{"compound": "titanium iridium germanide TiIrGe", "space_group": "#62", "experimental value": "a = 6.267, b = 3.944, c = 7.362 Å (polycrystal, 295 K, powder XRD, on the paper's own axes)", "method": "r²SCAN", "lattice parameter along the a axis [Å]": 6.294, "lattice parameter b [Å]": 3.944, "lattice parameter c [Å]": 7.363, "density [g/cm3]": 11.37, "mean nearest-neighbour (NN) spacing [Å]": 2.525, "shortest interatomic distance involving Ir [Å]": 2.435}